Calculated properties

We ran EAM (force field) on CuPd₃Fe in Cmcm and found that its K0 is 169 GPa. When stannite Ag2ZnSiSe4 in I-42m is calculated with DFT (PBEsol), the ΔEf is -0.25 eV/atom. When PbAl₂MnO₆ in R3 is calculated with hybrid DFT (HSE06) (remark: not the ground state), the calculated band gap Eg is 1.94 eV. When Rb₂TeSeS₄ in P1 (+1.2% uniaxial strain parallel to [001]) is calculated with DFT (r2SCAN), the effective mass of electrons is 0.80 m_e. When Sn₂Co₂Cu in Pmma (under biaxial strain of +0.8% in the (100) plane) is calculated with PET-OMat-S (machine-learned potential), the energy relative to the unstrained structure is 1.500 meV atom⁻¹ and the average in-plane stress (tensile positive) is 1.909 GPa. When HP2-SiS₂ is calculated with DFT (PBEsol), the atomic volume is 22.0 Å³ per atom. In experiments on SiS2 (I-42d), the volume is 21.34 Å³/atom (diffraction). We ran DFT (r2SCAN) on Al₈AgNi₆Co in Cmmm and found that its total magnetic moment per atom is 0.06 μB per atom. We ran DFT (r2SCAN) on Bi₂CoZr₃Hf₃ in P-62m (+1% (0001) biaxial strain, out-of-plane dimension fixed) and found that its near-Fermi-level density of states (DOS, window half-width ≈ 0.2 eV) is 0.657 states/eV per atom, its energy relative to the unstrained structure is 3.649 meV atom⁻¹ and its average in-plane stress (tensile positive) is 2.716 GPa.